At the PBE+SOC level, SnSi4C3Ge2 (space group R3m, No. 160) (at 8 GPa) shows an average DOS within approximately ±0.2 eV of the Fermi level of 0.161 states/eV per atom.
At the GGA-PBEsol level, Li2InAs (space group P63/mmc, No. 194) (at 2 GPa) shows an average DOS within approximately ±0.2 eV of the Fermi level of 0.402 states/eV per atom.
At the GGA-PBE level, Hf4TiCN4 (space group R3m) shows an average DOS within approximately ±0.2 eV of the Fermi level of 0.302 states/eV per atom.
At the LDA level, CuPt (space group P4/mmm) (at 1.5 GPa) (remark: doubtful) shows an average DOS within approximately ±0.2 eV of the Fermi level of 0.928 states/eV per atom.
At the r²SCAN level, Li2AlPTe (space group P4/mmm) (on the lattice of Li2GaPTe) shows an average DOS within approximately ±0.2 eV of the Fermi level of 0.175 states/eV per atom.
According to GGA-PBEsol, InAl2NSb2 (space group I-4m2, No. 119) has an average DOS within approximately ±0.2 eV of the Fermi level of 0.368 states/eV per atom.
According to GGA-PBEsol, Pt2PdNiGe4 (space group Pm, No. 6) has an average DOS within approximately ±0.2 eV of the Fermi level of 0.289 states/eV per atom.
At the GGA-PBEsol level, Ti3PtSi4 (space group Pm) (-4.5% uniaxial strain along [001]) shows an average DOS within approximately ±0.2 eV of the Fermi level of 0.661 states/eV per atom, an E_strain of 9.528 meV/atom and a tension-positive uniaxial stress of -4.330 GPa.
At the vdW-DF-cx level, YNi2B2C (space group I4/mmm) (+1% biaxial strain in the (001) plane) shows an average DOS within approximately ±0.2 eV of the Fermi level of 0.461 states/eV per atom, an E_strain of 2.066 meV/atom and an average in-plane stress (tensile positive) of 3.174 GPa.
According to GGA-PBEsol, Pb2ZrNbO6 (space group P4/mmm) (+3% uniaxial strain along [110]) has an average DOS within approximately ±0.2 eV of the Fermi level of 0.333 states/eV per atom and a tension-positive uniaxial stress of 4.190 GPa.
At the GFN1-xTB (tight binding) level, Si4Ge3C (space group P-43m, No. 215) (+3% biaxial strain in the (111) plane, other dimensions held) shows an average DOS within approximately ±0.2 eV of the Fermi level of 0.120 states/eV per atom, an E_strain of 23.76 meV/atom and an average in-plane stress (tensile positive) of 6.037 GPa.
At the LDA level, Mg3Al (space group Pm-3m) shows an average DOS within approximately ±0.2 eV of the Fermi level of 0.406 states/eV per atom and a mean Fermi speed of 10.37 10⁵ m/s.
At the GGA-PBEsol level, TaSiC2 (space group P63mc, No. 186) (on the lattice of TiSiC2) shows an average DOS within approximately ±0.2 eV of the Fermi level of 0.307 states/eV per atom.
Experimentally, CoAl (Pm-3m) has a Young's modulus of 300 GPa (B2, 250 K). According to GGA-PBEsol, B2 cobalt monoaluminide (space group Pm-3m, No. 221) has an average DOS within approximately ±0.2 eV of the Fermi level of 0.407 states/eV per atom, a mean Fermi speed of 2.910 10⁵ m/s, a Hill shear modulus of 117.7 GPa, a polycrystalline Young's modulus (Hill) of 294.1 GPa, a second-order elastic constant C11 of 301.4 GPa and a second-order elastic constant C12 of 142.1 GPa.
According to LDA, TiTaSi2 (space group Immm, No. 71) (+2% biaxial strain in the (010) plane) has an average DOS within approximately ±0.2 eV of the Fermi level of 0.553 states/eV per atom and a mean Fermi speed of 5.194 10⁵ m/s.
At the revPBE+D3(BJ) level, Li3Zn (space group Fm-3m, No. 225) shows an average DOS within approximately ±0.2 eV of the Fermi level of 0.420 states/eV per atom, a mean Fermi speed of 7.740 10⁵ m/s, a Hill shear modulus of 11.31 GPa, a polycrystalline Young's modulus (Hill) of 30.20 GPa, a second-order elastic constant C11 of 33.94 GPa and a second-order elastic constant C12 of 28.75 GPa.
At the r²SCAN level, Hf3Ru2CoAs3 (space group Amm2, No. 38) shows an average DOS within approximately ±0.2 eV of the Fermi level of 0.462 states/eV per atom.
At the GGA-PBE level, Mo6PtAl (space group Pm-3, No. 200) (-2% uniaxial strain along [001]) (remark: doubtful) shows an average DOS within approximately ±0.2 eV of the Fermi level of 0.613 states/eV per atom.
When YTiO3 (Pnma) is measured, the ordered moment is 0.77 μB (powder, for Ti, low temperature, neutron diffraction). At the r²SCAN level, YTiO3 (space group P63/mmc, No. 194) shows an average DOS within approximately ±0.2 eV of the Fermi level of 0.441 states/eV per atom, a spin polarisation near the Fermi level of 55.40 % and a largest local spin magnetic moment μ_spin of 0.204 μB.
According to r²SCAN, CrTiN2 (space group P63/mmc, No. 194) (remark: doubtful) has an average DOS within approximately ±0.2 eV of the Fermi level of 0.117 states/eV per atom and a spin polarisation near the Fermi level of 14.92 %.
At the GGA-PBE level, SrCaRu2O6 (space group I-42m, No. 121) (+0.5% biaxial strain in the (001) plane) shows an average DOS within approximately ±0.2 eV of the Fermi level of 0.475 states/eV per atom, a spin polarisation near the Fermi level of -44.04 %, a largest local spin magnetic moment μ_spin of 1.331 μB, an E_strain of 0.490 meV/atom and an average in-plane stress (tensile positive) of 1.369 GPa.
At the rev-vdW-DF2 level, WTaSe3Te (space group P3m1, No. 156) (-1.2% biaxial strain in the (0001) plane) shows an average DOS within approximately ±0.2 eV of the Fermi level of 0.480 states/eV per atom, an E_strain of 4.244 meV/atom and an average in-plane stress (tensile positive) of -2.416 GPa.
Experimentally, Ni (Fm-3m) has an ordered moment of 0.62 μB (for Ni, neutron scattering). At the r²SCAN level, Ni (nickel) (space group Fm-3m, No. 225) shows an average DOS within approximately ±0.2 eV of the Fermi level of 1.321 states/eV per atom, a mean Fermi speed of 3.338 10⁵ m/s, a spin polarisation near the Fermi level of -77.91 % and a largest local spin magnetic moment μ_spin of 0.738 μB.
At the GGA-PBE level, anti-CdI2-type ditantalum carbide (at 10 GPa) shows an average DOS within approximately ±0.2 eV of the Fermi level of 0.231 states/eV per atom, a Drude plasma energy ħω_p averaged over directions of 3.674 eV, a free-carrier plasma energy in the ab plane of 3.538 eV, a Drude plasma frequency for light polarized along c of 3.931 eV, a ⟨ρλ⟩ (orientational average) of 22.27 10⁻¹⁶ Ω m² and a bulk resistivity × MFP, basal plane of 23.96 10⁻¹⁶ Ω m².
At the GGA-PBE level, V2SeS (space group Pmmn) (+0.8% biaxial strain in the (010) plane) shows an average DOS within approximately ±0.2 eV of the Fermi level of 0.862 states/eV per atom.
At the GGA-PBE level, Rh2Cu (space group I4/mcm, No. 140) shows an average DOS within approximately ±0.2 eV of the Fermi level of 1.391 states/eV per atom, a spin polarisation near the Fermi level of -5.55 % and a largest local spin magnetic moment μ_spin of 0.784 μB.
According to GGA-PBE, Sc6CdB2Sb (space group P4/mmm) (+1.2% uniaxial strain along [001]) has an average DOS within approximately ±0.2 eV of the Fermi level of 0.703 states/eV per atom.
According to vdW-DF-C09, FeAu2Ni (space group P4/mmm, No. 123) (remark: not the ground state) has an average DOS within approximately ±0.2 eV of the Fermi level of 1.346 states/eV per atom, a mean Fermi speed of 2.252 10⁵ m/s, a spin polarisation near the Fermi level of -75.44 % and a largest local spin magnetic moment μ_spin of 3.096 μB.
According to GGA-PBEsol, ε-tantalum mononitride (space group P-62m, No. 189) (-1% biaxial strain in the (0001) plane) has an average DOS within approximately ±0.2 eV of the Fermi level of 0.095 states/eV per atom, an E_strain of 5.353 meV/atom and an average in-plane stress (tensile positive) of -7.169 GPa.
According to LDA (VWN), EuZnSi (space group Immm) (+1.6% biaxial strain in the (100) plane) has an average DOS within approximately ±0.2 eV of the Fermi level of 1.313 states/eV per atom, a spin polarisation near the Fermi level of 86.07 % and a largest local spin magnetic moment μ_spin of 6.658 μB.
At the PW91 level, ZrTiGeSi3 (space group C2, No. 5) (-3% biaxial strain in the (001) plane) shows an average DOS within approximately ±0.2 eV of the Fermi level of 0.365 states/eV per atom.
At the LDA level, ordered Bi2S1.5Te1.5 (space group Immm, No. 71) shows an average DOS within approximately ±0.2 eV of the Fermi level of 0.627 states/eV per atom.